Computed values

crystal & symmetry & system & experiment & method & volume [Å³ per atom] \\
\hline
γ-titanium monohydride & P4$_{2}$/mmc & pressure: 7.5 GPa & - & PET-OMat-S (machine-learned potential) & 9.5 \\
tetragonal NaYBi & I4/mmm & - & - & DFT-PBE & 29.6 \\
tetragonal Cs$_{2}$KNiF$_{5}$ & P4/mbm & - & - & PBE+U & 22.8 \\
monoclinic WMoO$_{4}$ & Cm & pressure: 2 GPa & - & PBE+D3(BJ) & 11.1 \\
orthorhombic TaOS & Cmmm & - & - & DFT-PBEsol & 15.1 \\
Ni2In-type magnesium germanide & - & - & - & SevenNet-0 (machine-learned potential) & 19.7 \\
monoclinic GeSi$_{3}$ & P2/m & +2.4% equibiaxial strain in (001) & - & DFT-PBE & 22.0 \\
rhombohedral ZnIn$_{2}$P$_{2}$Br$_{2}$ & R3m & - & - & DFT (LDA) & 26.4 \\
rutile titanium dioxide & - & -1.5% equibiaxial strain in (001) & unstrained TiO2 (P42/mnm): volume = 10.41 Å³/atom (diffraction) & GFN1-xTB (tight binding) & 9.1 \\
monoclinic zirconium trisulfide & P2$_{1}$/m & - & - & r2SCAN+D3(BJ) & 20.8 \\
orthorhombic La$_{4}$N$_{2}$O$_{3}$ & Pnnm & - & - & DFT-PBE & 17.7 \\
monoclinic InGaSb$_{2}$ & Cm & Cm atomic arrangement with 54% mixed pairs & - & MACE-MPA-0 (machine-learned potential) & 32.9 \\
rhombohedral Li$_{2}$TaNbO$_{6}$ & R-3 & - & - & DFT-PBEsol & 10.6 \\
monoclinic ZrSnS$_{2}$Se$_{2}$ & C2 & under uniaxial strain of -3% in the [010] direction & - & PET-OMat-S (machine-learned potential) & 33.6 \\
LiSbTi2S6 & R3 & +0.75% uniaxial strain along [0001] & - & DFT-PBE & 20.4 \\
SrAl2Si2 & P-3m1 & at 1 GPa & - & PW91 & 22.4 \\